{"formula": "triclinic Al2AgLiSe3Te", "sg": "P1, no. 1", "xc": "PBEsol", "static dielectric constant": 8.8}
{"formula": "monoclinic SrBaH3Cl", "sg": "C2/m, no. 12", "xc": "r2SCAN", "static dielectric constant": 11.3}
{"formula": "thortveitite-type In2Si2O7", "xc": "PBEsol", "static dielectric constant": 9.5}
{"formula": "rhombohedral NbLaSr2O6", "sg": "R-3, no. 148", "xc": "PBEsol", "static dielectric constant": 56.3, "expt.": "Sr(La0.5Nb0.5)O3 (alloy, P21/c): static permittivity 37 (ceramic, microwave)"}
{"formula": "tetragonal Zn2Mg3Se5", "sg": "I-4m2, no. 119", "case": "under uniaxial strain of +2% in the [110] direction", "xc": "PBEsol", "static dielectric constant": 8.5}
{"formula": "orthorhombic TiO2", "sg": "Pna2_1, no. 33", "xc": "PBEsol", "static dielectric constant": 7.2, "expt.": "TiO2 (rutile, P42/mnm): static permittivity 100 (ceramic)"}
{"formula": "rhombohedral NaIO3", "sg": "R3m, no. 160", "xc": "r²SCAN+D4", "static dielectric constant": 7.2}
{"formula": "LiNbO3-type SnZnO3", "sg": "R3c, no. 161", "case": "under uniaxial strain of +1.5% in the [1-100] direction", "xc": "r2SCAN", "static dielectric constant": 16.3}
{"formula": "monoclinic NaK2RbBr4", "sg": "P2/m, no. 10", "case": "(001) plane strained biaxially by +3%, remaining dimensions unchanged", "xc": "r²SCAN+D3(BJ)-ATM", "static dielectric constant": 8.3}
{"formula": "triclinic SiGe5O12", "sg": "P1, no. 1", "xc": "r2SCAN", "static dielectric constant": 5.9}
{"formula": "cubic AuCaBaSb", "sg": "F-43m, no. 216", "xc": "PBEsol", "remark": "doubtful", "static dielectric constant": 42.7}
{"formula": "MgHgZnSSe2", "sg": "Cc", "xc": "PBEsol", "remark": "doubtful", "static dielectric constant": 11.8}
{"formula": "inverse spinel SnMg2O4", "sg": "Imma, no. 74", "xc": "PBEsol", "static dielectric constant": 8.7, "expt.": "SnMg2O4 (alloy, Fd-3m): static permittivity 7.6 (microwave cavity)"}
{"formula": "orthorhombic Al4InSbAs4", "sg": "Imm2, no. 44", "case": "(001) plane strained biaxially by +1.5%, remaining dimensions unchanged", "xc": "r2SCAN", "remark": "doubtful", "static dielectric constant": 11.8}
{"formula": "monoclinic NbTaBaO6", "sg": "Cm, no. 8", "xc": "PBEsol", "static dielectric constant": 15.7}
{"formula": "monoclinic Pb3MgS4", "sg": "C2/m, no. 12", "xc": "r2SCAN", "static dielectric constant": 76.8}
{"formula": "orthorhombic HfGeO4", "sg": "Cmmm, no. 65", "xc": "PBEsol", "static dielectric constant": 20.4}
{"formula": "triclinic Zn4Si3GeN8", "sg": "P1, no. 1", "case": "at 3 GPa", "xc": "r2SCAN", "static dielectric constant": 9.3}
{"formula": "cubic CaZrF6", "sg": "Fm-3m", "xc": "r2SCAN", "static dielectric constant": 5.4}
{"formula": "rhombohedral perovskite NbKO3", "xc": "r2SCAN", "static dielectric constant": 33.4, "expt.": "NbKO3 (Amm2): static permittivity 700 (293 K, approximate value)"}
{"formula": "rhombohedral Sc4Ba3O9", "sg": "R-3, no. 148", "xc": "PBEsol", "remark": "doubtful: the cell's symmetry or starting geometry may have kept it from a lower structure", "static dielectric constant": 30.5}
{"formula": "tetragonal GaCd2AgSe4", "sg": "I-4, no. 82", "xc": "r2SCAN", "remark": "doubtful", "static dielectric constant": 10.6}
{"formula": "orthorhombic Li2Na2K4Te3Se", "sg": "Fmm2, no. 42", "xc": "PBEsol", "static dielectric constant": 10.2}
{"formula": "orthorhombic TaSr2RbO5", "sg": "Immm, no. 71", "xc": "PBEsol", "static dielectric constant": 21.8}
{"formula": "chalcopyrite ZnGeP2", "case": "under +1.12% shear between [100] and [001]", "xc": "PBEsol", "remark": "doubtful", "static dielectric constant": 13.9, "expt.": "unstrained ZnGeP2 (chalcopyrite, I-42d): static permittivity 11.48"}
{"formula": "monoclinic Al2Cs2As2S", "sg": "C2/m, no. 12", "xc": "r2SCAN", "static dielectric constant": 9.8}
{"formula": "rhombohedral IrRbS2", "sg": "R3m, no. 160", "xc": "r2SCAN", "static dielectric constant": 9.5}
{"formula": "paratellurite (TeO2)", "xc": "r2SCAN", "static dielectric constant": 21.2, "expt.": "static permittivity 23.4 (single crystal, 298 K)"}
{"formula": "monoclinic CdCaH2O2F2", "sg": "Pm, no. 6", "xc": "PBEsol", "static dielectric constant": 7.8}
{"formula": "CdCN2", "sg": "R-3m", "case": "+3.6% shear strain between [11-20] and [1-100]", "xc": "r2SCAN", "static dielectric constant": 11.1}
{"formula": "TaTe2H", "sg": "R3m", "xc": "LDA", "static dielectric constant": 14.2}
{"formula": "CrVO4-type GaPO4", "xc": "PBEsol", "static dielectric constant": 10.6, "expt.": "GaPO4 (alpha-quartz type, P3121): static permittivity 6.6 (single crystal, along c, 298 K, unclamped, at 1 kHz)"}